## Ti2CuHg (space group P4/mmm)
RPA@PBEsol results
remark: doubtful: it includes the strain energy of another functional's geometry
mixing energy relative to TiHg and TiCu in the P4/mmm structure: 22.37 meV per atom

## stannite Cu2ZnSiTe4
PET-OMat-S (machine-learned potential) results
volume per atom: 27.3 Å3/atom

## Sc2NbVO7 (space group Cm)
PBEsol+DMFT results
maximum long-time d-shell magnetic moment in the paramagnetic phase: 1.895 Bohr magnetons
instantaneous d-shell moment (maximum over sites): 2.151 Bohr magnetons

## Fe2Ga2Si (space group C2/m, monoclinic)
r2SCAN results
remark: doubtful: the cells may be in different spin or electronic states, so their differences needn't come from the stated change
volume per atom: 12.9 Å3/atom

## CaNiZnAl2 (space group I4mm)
rVV10+U results
average DOS within approximately ±0.2 eV of the Fermi level: 0.580 states/eV per atom

## Ba3As2O8 (space group R-3m, rhombohedral)
PBEsol results
lowest optical phonon frequency at Γ (imaginary shown as negative): 38.86 cm-1
average electronic part of the relative permittivity: 3.603
isotropically averaged refractive index n(λ → ∞): 1.898
birefringence (ne − no): 0.022

## AlSeCl7 (space group P1, triclinic), under 4 GPa
r2SCAN+D3(BJ) results
lowest optical phonon frequency at Γ (imaginary shown as negative): 63.74 cm-1

## KNa2BiBr6 (space group R3), +0.8% biaxial strain in the (0001) plane
HISS results
calculated bandgap energy: 4.86 eV

## SiC (space group P-4m2, tetragonal)
PBEsol results
average DOS within approximately ±0.2 eV of the Fermi level: 0.237 states/eV per atom

## CdMg2O3 (space group P3m1, trigonal)
r2SCAN+rVV10 results
calculated minimum direct energy gap: 1.480 eV

## CdAlSiN3 (space group P21, monoclinic), +3% isotropic strain within the (100) plane
SevenNet-0 (machine-learned potential) results
volume per atom: 12.0 Å3/atom

## Y2InN (space group R-3m, rhombohedral)
SevenNet-l3i5 (machine-learned potential) results
bulk modulus K: 90 GPa

## ordered Rh2Ga0.5Al0.5Sn (space group Pmmm, orthorhombic)
PBEsol results
bulk modulus K: 187 GPa

## Ba2MgPd (space group R3m, rhombohedral)
PBEsol results
volume per atom: 38.6 Å3/atom

## 3R-WS2 (space group R3m, rhombohedral), under 2 GPa
r2SCAN+D3(BJ) results
volume per atom: 17.3 Å3/atom
measured: WS2 (R3m) at ambient pressure: volume 17.74 Å³/atom (diffraction)

## HfRu2Si2 (space group I4/mmm), on the lattice of HfNi2Si2
r2SCAN results
average DOS within approximately ±0.2 eV of the Fermi level: 0.586 states/eV per atom
ħω_p (directional average): 6.221 eV
in-plane Drude plasma frequency: 5.696 eV
c-axis unscreened plasma energy: 7.158 eV
orientationally averaged ρλ figure of merit: 7.947 10⁻¹⁶ Ω m²
bulk resistivity × MFP, basal plane: 8.771 10⁻¹⁶ Ω m²